Computed values

When half-Heusler NbIrGe [F-43m] is calculated with PBEsol (remark: doubtful), the low-frequency dielectric constant is 30.3.

When HfTiCu [I4mm] is calculated with WC (remark: without LO-TO splitting), the maximum zone-center phonon frequency (no LO-TO splitting) is 243 cm⁻¹.

We ran PET-MAD-S 1.6 (machine-learned potential) on RhZn2Ga [P4/mmm] and found that its C44 is 61.89 GPa, its Hill-averaged Poisson ratio is 0.352, its speed of sound (longitudinal, polycrystalline) is 4.492 km s⁻¹, its transverse wave speed cT in a polycrystalline solid is 2.149 km s⁻¹ and its Debye temperature (elastic) is 300.6 K.

We ran rev-vdW-DF2 on 2H-SnS2 [P-3m1] (ε = +2.4% along [11-20], all other strain components zero) (remark: without LO-TO splitting) and found that its maximum zone-center phonon frequency (no LO-TO splitting) is 321 cm⁻¹. As measured, unstrained SnS2 (P-3m1) has a highest zone-centre phonon of 339 cm⁻¹ (single crystal, room-temperature far-infrared reflectivity).

We ran HSE06 on Sr2SnO4 [Cmce] (remark: without LO-TO splitting) and found that its maximum zone-center phonon frequency (no LO-TO splitting) is 768 cm⁻¹.

We ran PBEsol+DMFT on V2S3Se [Pm] (in the unit cell of Mo2S3Se) and found that its largest persistent d-electron local moment in the paramagnet is 0.501 μB, its largest instantaneous d-shell magnetic moment is 1.821 μB and its mass enhancement factor is 1.498.

When Sr2SSe [R-3m] is calculated with LDA, the calculated lowest direct band-gap energy E_dir is 2.667 eV.

We ran r2SCAN on Zn2Ga3AlO8 [R-3m] (+3% (0001) biaxial strain, out-of-plane dimension fixed) and found that its average nearest-neighbor distance is 1.977 Å, its minimum first-shell distance around Zn is 1.980 Å and its d_max from Zn to its first coordination shell is 2.031 Å.

We ran WC on Pt3In4 [Cmmm] and found that its electronic DOS in a window of about ±0.2 eV centered on the Fermi energy is 0.275 states/eV per atom.

We ran r²SCAN+rVV10 on HfZrMg10 [C2/m] and found that its electronic DOS in a window of about ±0.4 eV centered on the Fermi energy is 0.593 states/eV per atom and its energy of mixing ΔE_mix (reference states: HfMg5 and ZrMg5, both in space group Cmmm) is 0.335 meV per atom.

We ran SOGGA11 on W2GaP [P4mm] (remark: without LO-TO splitting) and found that its maximum zone-center phonon frequency (no LO-TO splitting) is 293 cm⁻¹.

When Zr3Pd4BiAs3 [I222] is calculated with PBEsol, the cell volume per atom is 20.9 Å3/atom.

When BaLaCu4 [P6/mmm] (in the unit cell of BaLaZn4) is calculated with rev-vdW-DF2, the electronic DOS in a window of about ±0.2 eV centered on the Fermi energy is 0.597 states/eV per atom.

We ran r²SCAN+rVV10+SOC on AuAlSeS [Pma2] and found that its direction-averaged hole mass mh (harmonic mean) is 0.313 m_e and its energy of mixing ΔE_mix (reference states: AuAlS2 and AuAlSe2, both in space group Pccm) is 1.815 meV per atom.

When Sr2RuGa [R3m] (-0.75% biaxial strain in the (0001) plane) is calculated with MS-PBEl, the electronic DOS in a window of about ±0.2 eV centered on the Fermi energy is 0.787 states/eV per atom, the ⟨vF⟩ is 3.858 10⁵ m/s, the strain energy per atom is 1.249 meV per atom and the average in-plane stress (σxx + σyy)/2 (tensile > 0) is -0.794 GPa.

When ZnHgSi2O6 [R3] is calculated with SevenNet-l3i5+D3(BJ) (machine-learned potential), the lowest zone-centre optic mode frequency (negative when imaginary) is 93.00 cm⁻¹.

We ran r2SCAN on ScNi4In [Cmmm] and found that its electronic DOS in a window of about ±0.2 eV centered on the Fermi energy is 0.740 states/eV per atom.

We ran HISS on Ba3SrTa2O9 [P-3m1] (+2.4% biaxial strain in the (10-10) plane, other dimensions held) and found that its calculated lowest direct band-gap energy E_dir is 5.836 eV, its strain energy per atom is 12.48 meV per atom and its average in-plane stress (σxx + σyy)/2 (tensile > 0) is 5.058 GPa.

We ran PBEsol on SrV2PdSe8 [P-3] and found that its ΔHf is -0.56 eV atom⁻¹.

We ran N12 on AuBiS2 [R-3m] (biaxial ε∥ = +0.75%, (0001) plane) (remark: without LO-TO splitting) and found that its maximum zone-center phonon frequency (no LO-TO splitting) is 387 cm⁻¹.

We ran HSE06+D3 on CaAgSeCl [R-3m] (biaxial ε∥ = +3%, (0001) plane) and found that its unit-cell edge length a is 4.401 Å, its c is 35.41 Å, its ρ_calc is 4.402 g/cm3, its average nearest-neighbor distance is 2.761 Å, its minimum first-shell distance around Se is 2.719 Å and its d_max from Se to its first coordination shell is 3.002 Å.

We ran MACE-MPA-0 (machine-learned potential) on KSnAs [R3m] and found that its cell volume per atom is 31.5 Å3/atom. In experiments on KSnAs (P63mc), the volume is 31.21 Å³/atom (diffraction).

We ran SCAN on Al5N2P3 [R3m] and found that its calculated lowest direct band-gap energy E_dir is 0.250 eV.

When In5Al2As4P3 [R3m] is calculated with PET-MAD-S 1.6 (machine-learned potential) (remark: without LO-TO splitting), the maximum zone-center phonon frequency (no LO-TO splitting) is 430 cm⁻¹.